First-principles data

tetragonal Bi₂O₂Te (I4/mmm), +0.8% biaxial strain in the (001) plane by TM => V/N 20.1 A^3/atom
cubic AsNbOs (F4̄3m) by LDA => V/N 17.3 A^3/atom
akimotoite (MgSiO3) (R-3) by PBEsol => V/N 8.8 A^3/atom; vs measured: volume 8.75 Å³/atom (diffraction)
monoclinic BrClGe₃S₂ (Cm) by PBEsol => E_form -0.48 eV/atom
rhombohedral ordered Cd₀.₇₅Zn₀.₂₅Te (R3m) by PBEsol => m_h* (harmonic average over directions) 0.148 m₀, G_Hill 15.64 GPa, modulus of elasticity (Hill average) 41.82 GPa, elastic stiffness constant C11 66.28 GPa, elastic stiffness constant C12 31.45 GPa
orthorhombic ordered Cs₀.₅Na₀.₅S (Imm2) by GAM => V/N 38.9 A^3/atom
rhombohedral Cs₂F₆RbRh (R3̄) by r2SCAN (remark: doubtful) => V/N 19.8 A^3/atom
hexagonal AlC₂Nb₄Si (P6̄m2) by PBEsol+DMFT => computed band gap 0.00 eV
rhombohedral GeP (R3m) by r2SCAN (remark: doubtful: the gap is so narrow that the bands may be crossed or inverted) => computed minimum direct band gap 1.352 eV; vs measured: GeP (C2/m): band gap 0.9 eV
hexagonal AlSiTi₆ (P6̄m2) by r²SCAN+SOC => V/N 16.0 A^3/atom
monoclinic GaSSeTl (C2/m), -1.5% uniaxial strain along [100] by HSE06 => computed band gap 0.89 eV
BaSb2O6 (P4/mmm) by r2SCAN => V/N 14.0 A^3/atom; vs measured: BaSb2O6 (P-31m): volume 15.59 Å³/atom (294 K, diffraction)
tetragonal AuCCrSc₂ (P4/mmm), at 4 GPa by PBEsol => lowest optical-branch frequency at the BZ center (negative for an imaginary mode) 98.30 cm⁻¹
orthorhombic NTi₆ (Cmmm) by r2SCAN => E_form -0.60 eV/atom
monoclinic La₄Po₂SSe₃ (Cm) by PBEsol => orientationally averaged electronic relative permittivity ε_r,∞ 8.814, static refractive index n(0) averaged over directions 2.969
orthorhombic Au₄LaPd₆Sr (Immm) by r2SCAN => average distance from La to its 18 nearest neighbors 3.423 angstrom
cubic GaLiRh₂ (Fm3̄m), on the lattice of LiRh2Al by r2SCAN => near-Fermi-level density of states (DOS, window half-width ≈ 0.2 eV) 0.613 states/eV per atom, avg. Fermi velocity v_F 5.978 10⁵ m/s
triclinic GePSb₃SiZn₂ (P1) by HSE06 => computed band gap 0.84 eV
tetragonal Ga₃NSb₂ (I4̄m2) by HSEsol => computed band gap 0.00 eV
rhombohedral Cd₄S₂Se₃Zn (R3m), -2% biaxial strain in the (0001) plane by PET-OMAD-S (machine-learned potential) => energy difference ΔE with respect to the unstrained lattice 5.894 meV per atom, average of the two in-plane principal stresses (tension taken as positive) -1.873 GPa
triclinic La₂LiS₈Y₃ (P1) by PBEsol+SOC => computed band gap 1.83 eV
rhombohedral CHfNTa (R3m) by r²SCAN+SOC => computed band gap 0.00 eV
VTiSiC3 (P3m1), at 1.5 GPa by LDA => V/N 11.2 A^3/atom
trigonal C₄HfSiTi₂ (P3m1) by BEEF-vdW => lowest optical-branch frequency at the BZ center (negative for an imaginary mode) 70.82 cm⁻¹